Within PBEsol, Ta3SbO10 [P4mm, tetragonal] (under 3 GPa) is found to have a mean atomic volume of 18 Å3/atom.
Within LDA, SiGe [P3m1, trigonal] (under biaxial strain of +3% in the (11-20) plane) is found to have a mean atomic volume of 22 Å3/atom.
Within PBE, PbCd4Se5 [I4/mmm, tetragonal] (under 3 GPa) is found to have a mean atomic volume of 24 Å3/atom.
TlNiFeF6 [C2/c, monoclinic] was studied in PBE+U, where its mean atomic volume equals 16 Å3/atom.
LaAgOTe [P3m1, trigonal] was studied in MACE-MPA-0 (machine-learned potential), where its mean atomic volume equals 26 Å3/atom.
Cd2NF [R-3m] (+1.5% uniaxial strain along [0001]) was studied in RPBE, where its mean atomic volume equals 16 Å3/atom.
Within SevenNet-l3i5 (machine-learned potential), CoPt3Si4 [Pm, monoclinic] is found to have a mean atomic volume of 14 Å3/atom.
C54 TiSi2 (-2% uniaxial deformation along [001]) was studied in PBE, where its mean atomic volume equals 14 Å3/atom. Experiment gives unstrained TiSi2 (Fddd) a volume of 14.14 Å³/atom (diffraction).
TiNiGe2Si2 [C2, monoclinic] (under 10 GPa) was studied in LDA, where its mean atomic volume equals 13 Å3/atom.
Within PBEsol, La2Au4GaSb [R-3m] (-2.4% biaxial strain in the (10-10) plane) is found to have a mean atomic volume of 22 Å3/atom.
Within MACE-MPA-0 (machine-learned potential), Ru4Co3 [R3] (at 10 GPa) is found to have a mean atomic volume of 12 Å3/atom.
Within PBEsol, PdCoNi6 [R-3m, rhombohedral] is found to have a mean atomic volume of 11 Å3/atom.
ErMnCu4Sn [Pnma, orthorhombic] was studied in PBE, where its mean atomic volume equals 16 Å3/atom.
Within MACE-MPA-0 (machine-learned potential), TaMoCo6 [P4/mmm, tetragonal] (under biaxial strain of +3% in the (001) plane) is found to have a mean atomic volume of 12 Å3/atom.
Within SevenNet-l3i5 (machine-learned potential), MoFe2Al [Fm-3m, cubic] is found to have a mean atomic volume of 13 Å3/atom.
Pb6SSe5 [C2/m, monoclinic] (under 1 GPa) was studied in GFN1-xTB (tight binding), where its mean atomic volume equals 25 Å3/atom.